Simulation summary

HSE06 gives Ti4CO in P2/m a cell volume per atom of 12.4 A^3/atom. PBEsol gives AgMoHf2 in P4/mmm a cell volume per atom of 18.4 A^3/atom. PBEsol gives Li2MgCdSb2 in P-4m2 a cell volume per atom of 24.1 A^3/atom. PBEsol predicts that Cd3PBrI2 in Pm has a cell volume per atom of 34.2 A^3/atom. PET-OMat-S (machine-learned potential) predicts that RbCsSe in P42/mmc has a cell volume per atom of 48.3 A^3/atom. r2SCAN predicts that Pt2Nb in Immm (+3% [010] uniaxial strain) has a cell volume per atom of 15.9 A^3/atom. Measurements on unstrained Pt2Nb (Immm) find a volume of 15.60 Å³/atom (diffraction). PBEsol gives Ni3Au in Pm-3m a cell volume per atom of 12.1 A^3/atom. PBEsol gives ZnRb2GeTe4 in I-42m a cell volume per atom of 32.8 A^3/atom. PET-OMAD-S (machine-learned potential) gives CaPN in P21/m a cell volume per atom of 16.3 A^3/atom. PBEsol gives Cs6OTe2 in P-3m1 a cell volume per atom of 40.7 A^3/atom. LDA gives ordered Zr0.5Ti0.5Se3 in Pm a cell volume per atom of 21.0 A^3/atom. r2SCAN gives InAl4P5 in I-4 a cell volume per atom of 21.5 A^3/atom. PBEsol predicts that Cu2Sc2Sr3O5Se2 in I4/mmm has a cell volume per atom of 15.6 A^3/atom. r2SCAN+rVV10 predicts that Cu2Sb-type AlMnGe (-2% [001] uniaxial strain) has a cell volume per atom of 14.6 A^3/atom. When unstrained AlMnGe (P4/nmm) is measured, the volume is 15.15 Å³/atom (diffraction). LDA predicts that hcp Au in P63/mmc (-1% uniaxial strain along [11-20]) has a cell volume per atom of 16.8 A^3/atom. Experiment gives unstrained Au (P63/mmc) a volume of 17.77 Å³/atom (diffraction). r2SCAN predicts that BiSeO in I4/mmm (at a pressure of 2 GPa) has a cell volume per atom of 20.2 A^3/atom. r2SCAN predicts that CdZnPt8Co2 in I4/mmm has a cell volume per atom of 14.7 A^3/atom. PET-MAD-S 1.6 (machine-learned potential) predicts that BaAg2SnS3Se in P1 has a cell volume per atom of 26.2 A^3/atom. vdW-DF-cx gives SnBi2Se2Te2 in R3m (+0.8% biaxial strain in the (0001) plane) a cell volume per atom of 31.7 A^3/atom. r2SCAN gives InLiSb in P-3m1 a cell volume per atom of 27.7 A^3/atom. PET-MAD-S 1.6 (machine-learned potential) gives AlLaF6 in Fm-3m a cell volume per atom of 17.9 A^3/atom. HSE06 gives Al7InN5AsP2 in Pm a cell volume per atom of 14.4 A^3/atom. r2SCAN gives ordered Ga0.75Al0.25N in I-42m (biaxial ε∥ = +2.4%, (001) plane) a cell volume per atom of 11.4 A^3/atom. r2SCAN+rVV10 gives Pb3Mg2S5 in R-3m a cell volume per atom of 22.6 A^3/atom. r2SCAN predicts that BiBa2I in R-3m has a cell volume per atom of 47.4 A^3/atom. OFR2 gives Ti2Hf3Sc in Amm2 a cell volume per atom of 20.4 A^3/atom. HSE06 gives TaWMo4 in Cmmm a cell volume per atom of 15.8 A^3/atom. SOGGA gives Nb2TaC3 in Immm a cell volume per atom of 10.9 A^3/atom. PBEsol predicts that ordered CaS0.25Se0.75 in Cmmm has a cell volume per atom of 24.5 A^3/atom. vdW-DF-cx gives monoclinic NiP2 (biaxial ε∥ = -1.5%, (010) plane) a cell volume per atom of 14.1 A^3/atom. As measured, unstrained NiP2 (C2/c) has a volume of 14.59 Å³/atom (diffraction). r2SCAN gives CuPt2 in P63/mmc a cell volume per atom of 14.2 A^3/atom. r2SCAN gives ordered Ge0.25Si0.75 in P-4m2 (+0.8% [100] uniaxial strain) a cell volume per atom of 20.8 A^3/atom.